DFT results

Formula, Symmetry, System, Theory, Remark, Result, measured
Au3Zn, P63/mmc, -, PBEsol, -, formation energy per atom -0.13 eV per atom, -
GaZn2Ru4Ge, No. 123, -, optB88-vdW, -, formation energy per atom -0.07 eV per atom, -
Pd2ZrLaGe2, No. 164, -, optPBE-vdW, -, volume per atom 20.5 A^3/atom, -
Ag2PbSeTe2, Cmc21, -, PET-MAD-S 1.6 (machine-learned potential), -, polycrystalline shear modulus in the Voigt-Reuss-Hill approximation 7.08 GPa; Young's modulus (Voigt–Reuss–Hill average) 20.05 GPa; polycrystalline Poisson's ratio ν (Hill average) 0.416; polycrystalline longitudinal sound velocity 2.766 km/s; polycrystalline transverse sound velocity 1.050 km/s; elastic Debye temperature θD 111.0 K, -
CaRuSi2, P4/mmm, -, SOGGA11, -, formation energy per atom -0.28 eV per atom, -
Al3CuBa, No. 107, -, r2SCAN, -, "ab-plane electron-phonon resistivity at 300 K 20.26 μΩ-cm; ρc (phonon-limited, 300 K) 31.60 μΩ-cm; λ 0.495; electron mean free path at 300 K 6.569 nm", -
Sc2Te3, No. 71, -, HSE06, -, calculated energy band gap 0.72 eV, -
Ga2Au2Ba, No. 139, +2.25% axial strain in the [001] direction, LDA, -, volume per atom 22.0 A^3/atom, -
HgLi2Br4, No. 121, pressure: 0.5 GPa, r2SCAN+rVV10, -, volume per atom 27.1 A^3/atom, -
Hf3C2N, No. 164, "+1.8% shear, axes [0001] and [1-100]", r2SCAN, without LO-TO splitting, highest Γ-point phonon frequency 663 cm^-1, -
Mo2Hf2C3, No. 139, -, SevenNet-0 (machine-learned potential), -, formation energy per atom -0.52 eV per atom, -
AlB2N3, No. 186, pressure: 4 GPa, DD-r2SCANH, -, calculated energy band gap 5.99 eV, -
InNi2Nb, No. 123, -, vdW-DF-cx, -, volume per atom 15.0 A^3/atom, -
TiTa3C2P2, P3m1, -, HSE06, without LO-TO splitting, highest Γ-point phonon frequency 663 cm^-1, -
V2PtGa, P4/mmm, -, PBEsol+SOC, -, average DOS within approximately ±0.2 eV of the Fermi level 1.023 states/eV per atom; mean magnitude of the group velocity on the Fermi surface 2.991 10⁵ m/s, -
InCdPTe, No. 160, -, PET-OMat-S (machine-learned potential), without LO-TO splitting, highest Γ-point phonon frequency 273 cm^-1, -
Co3Mo, No. 221, -, PBEsol, -, volume per atom 11.1 A^3/atom, Co3Mo (P63/mmc): volume 11.69 Å³/atom (diffraction)
ordered Sn0.25Si0.5Ge0.25, No. 8, -, r2SCAN, -, mean bond length at the Si site for 4-fold coordination 2.465 angstrom; mean bond length at the Ge site for 4-fold coordination 2.493 angstrom, -
ordered Mg0.5Hg0.5S, No. 160, -, WC, -, harmonic mean of the directional hole effective masses 0.275 m₀, -
Mo4NbTi, No. 164, -, PET-OMat-S (machine-learned potential), -, volume per atom 16.1 A^3/atom, -
BaMgZn2, Fm-3m, -, MACE-MPA-0 (machine-learned potential), -, lowest ω_opt(Γ) (< 0 if imaginary) 70.11 cm^-1, -
TaTi3N2, No. 44, -, PBEsol, without LO-TO splitting, highest Γ-point phonon frequency 667 cm^-1, -
BaH2CdO2Cl2, No. 156, -, MACE-MPA-0 (machine-learned potential), -, lowest ω_opt(Γ) (< 0 if imaginary) 31.92 cm^-1, -
Zr2Sc8CdMg, No. 139, biaxially strained by -0.8% in the (110) plane, LDA, -, average DOS within approximately ±0.4 eV of the Fermi level 1.454 states/eV per atom, -